Within DFT (r2SCAN), Ni7B3 (P63mc) is found to have a volume of 8.9 Å³/atom. Li4Fe3GaO8 (R-3m) was studied in r²SCAN+U, where its volume equals 9.1 Å³/atom. Tb3Rh7Si4 (C2/m) was studied in DFT (r2SCAN), where its volume equals 16.2 Å³/atom. Within DFT (r2SCAN), Mg2TaN3 (Cmc21) is found to have a volume of 13.2 Å³/atom. Mn13Si3 (P4mm) was studied in DFT (r2SCAN), where its volume equals 12.5 Å³/atom. Within r²SCAN+U, Fe2GeO5 (P-1) is found to have a volume of 11.1 Å³/atom. LaPdGa3 (I-4m2) was studied in r²SCAN+rVV10, where its volume equals 19.4 Å³/atom. ZnAl2GeN4 (Pmn21) was studied in DFT (r2SCAN), where its volume equals 10.9 Å³/atom. Within DFT (r2SCAN), tetragonal SrHfO3 (I4/mcm) is found to have a volume of 13.7 Å³/atom. Within r²SCANh, MgB2O4 (C2/c) is found to have a volume of 7.8 Å³/atom. BaBe2N2 (I4/mcm) was studied in DFT (r2SCAN), where its volume equals 13.4 Å³/atom. delafossite CuGaO2 was studied in r²SCAN+rVV10, where its volume equals 10.8 Å³/atom. When it is measured, the volume is 11.32 Å³/atom (diffraction). Within HSE06+D3, LiInTe2 (I-42d) is found to have a volume of 30.8 Å³/atom. Within DFT (r2SCAN), KNiTiS3 (P21/m) is found to have a volume of 20.4 Å³/atom. Within DFT (r2SCAN), La2Ge2Si (Cmcm) is found to have a volume of 24.5 Å³/atom. Within DFT (PBEsol), Y3Ni3Ga8 (Immm) is found to have a volume of 16.6 Å³/atom.